Computed values

| compound | space group | system | functional | result | expt. |
|---|---|---|---|---|---|
| orthorhombic SrP₂Se₆ | Cmmm | - | r2SCAN | average volume per atom 30.4 Å³ per atom | - |
| CuCoSe2 | P63mc | - | r²SCAN+rVV10 | ΔEf -0.17 eV atom⁻¹ | - |
| TmFeO3 | Pnma | - | r²SCAN+U | average volume per atom 11.0 Å³ per atom | volume = 11.10 Å³/atom (diffraction) |
| tetragonal ordered Mg₀.₅Zn₂.₅Ir | P4/mmm | - | a learned potential, quasi-harmonic to first order, on a structure that the potential relaxed and DFT didn't | mean linear thermal expansivity at 300 K calculated with a machine-learned force field (MLFF) 13.2 ×10⁻⁶ K⁻¹; mean linear thermal expansion coefficient from 300 to 1000 K predicted by a machine-learning potential 13.7 ×10⁻⁶ K⁻¹; mean Grüneisen constant at 300 K using a machine-learned force field 1.98; constant-volume temperature derivative of pressure at 300 K from a machine-learned force field 5.51 MPa/K; linear thermal expansion coefficient along the a axis at 300 K from a machine-learning potential 11.6 ×10⁻⁶ K⁻¹; αb (300 K, MLIP) 11.6 ×10⁻⁶ K⁻¹ | - |
| orthorhombic rhodium diselenide (RhSe₂) | Pnnm | - | r²SCAN+rVV10 | magnetization M 0.00 μ_B/atom | - |
| rhombohedral YMgFeCo₃ | R3m | - | r2SCAN | bulk modulus B 117 GPa | - |
| CaMn(PO4)2 | C2/m | (11-2) surface | r²SCAN+U | specific surface energy 0.79 J m⁻² | - |
| monoclinic ZnFeO(PO₄) | C2/c | - | r²SCAN+U | energy of the lowest non-altermagnetic order relative to the lowest altermagnetic order -3.3 meV per magnetic atom | - |
| rhombohedral Sr₂SnWO₆ | R3̄ | - | PET-MAD, harmonic, on a structure that the potential relaxed and DFT didn't | MLIP-predicted lowest ω_opt(Γ) (< 0 if imaginary) 13 1/cm; highest zone-centre mode wavenumber from an ML force field neglecting LO/TO splitting 862 1/cm; phonon ω_min over cell-doubling q (ML potential, < 0 if imaginary) 6 1/cm; MLIP minimum phonon frequency ω_min (negative if imaginary, otherwise 0) 0 1/cm; phonon ω_max (MLIP) 862 1/cm; average phonon frequency from a machine-learning interatomic potential 310 1/cm | - |
| W2Fe3Ge | P63/mmc | - | r²SCAN+rVV10 | average volume per atom 12.9 Å³ per atom | - |
| trigonal PtWCl₆ | P3̄ | - | PET-OMat, harmonic, on a structure that the potential relaxed and DFT didn't | MLIP-predicted lowest ω_opt(Γ) (< 0 if imaginary) -1 1/cm; highest zone-centre mode wavenumber from an ML force field neglecting LO/TO splitting 398 1/cm; phonon ω_min over cell-doubling q (ML potential, < 0 if imaginary) -33 1/cm; MLIP minimum phonon frequency ω_min (negative if imaginary, otherwise 0) -33 1/cm; phonon ω_max (MLIP) 399 1/cm | - |
| LaYIn4 | Pmma | - | r2SCAN | average volume per atom 27.1 Å³ per atom | - |
| cubic NiSn₂ | Fm3̄m | - | r2SCAN | magnetization M 0.00 μ_B/atom | - |
| tetragonal FeIrPt₂ | I4/mmm | - | r2SCAN | average volume per atom 14.5 Å³ per atom | - |
| tetragonal KTi₂BiTe | I4mm | - | r2SCAN | magnetization M 0.00 μ_B/atom | - |
| rhombohedral NiZrN₂ | R3̄m | - | r2SCAN | ρ 6.95 g/cc; cohesive energy Ec 5.92 eV atom⁻¹ | - |